Compound  Space group  System  observed  Functional  Remark  Volume per atom [Å³/atom]
Nb3Mo4  C2/m  -  -  r2SCAN  -  16.6
Na2PdI6  I4/mmm  -  -  PBEsol  -  34.5
Ba2SbTaO6  Fm-3m  at a pressure of 5 GPa  -  LDA  -  14.4
GaAlN2  P3m1  under biaxial strain of -0.5% in the (0001) plane  -  PBE  -  11.1
GeSi3O8  C2  +0.8% biaxial strain in the (001) plane  -  rigid-ion Morse (force field)  -  14.8
CuPt-ordered In2AsSb  -  under biaxial strain of +0.8% in the (11-20) plane  -  PBEsol  -  31.7
Sn3S2Se  P-3m1  -  -  LDA  -  23.8
In2GaAlO6  P-6m2  under biaxial strain of +1% in the (0001) plane  -  MACE-MPA-0 (machine-learned potential)  -  11.8
cubic yttrium oxide  Ia-3  -  volume = 14.89 Å³/atom (diffraction)  PBE  -  15.1
Pb2ZrRuO6  Pmm2  -  -  PBE  -  13.8
γ′-trinickel aluminide  -  -  -  r2SCAN  -  11.0
Sr2HfTiO6  Pmm2  +2.25% uniaxial strain along [100]  -  MACE-MPA-0 (machine-learned potential)  -  13.6
FePd  Pm-3m  -  -  PBE  not the ground state  14.2
Mg2Co3Pd3C2  P-4m2  -  -  PBEsol  -  12.1
zincblende zinc selenide  F-43m  uniaxially strained by +2% along [111]  unstrained ZnSe (F-43m): volume = 22.76 Å³/atom (diffraction)  PBE  -  24.6
Hg2PI  R3m  -  -  PBE+D3(BJ)  -  31.8
TaW  Cmme  -  -  PET-OMAD-S (machine-learned potential)  -  16.6
sulfur  P3121  -  S (Fddd): volume = 26.15 Å³/atom (293 K, diffraction)  RPBE+D3  doubtful: it relaxed to a cell whose proportions differ from the given one's by over 8%  26.8
palladium ditelluride  P63/mmc  -  PdTe2 (P-3m1): volume = 23.90 Å³/atom (113 K, diffraction)  rev-vdW-DF2  -  25.7
Ga2AlAs3  I-4m2  +2% biaxial strain in the (001) plane  -  PET-MAD-S 1.6 (machine-learned potential)  -  23.3
Mg2Zn3O5  Cm  +1% uniaxial strain along [100]  -  SevenNet-l3i5 (machine-learned potential)  -  12.4
HfTi3Si2Ge2  Pm  under biaxial strain of -1.5% in the (001) plane  -  r2SCAN  -  15.7
nickel monosilicide  P63/mmc  starting prototype: wurtzite  NiSi (Pnma): volume = 12.15 Å³/atom (diffraction)  PET-OMat-S (machine-learned potential)  -  15.3
CrFePt3Ni3  P-4m2  -  -  PBE  -  13.2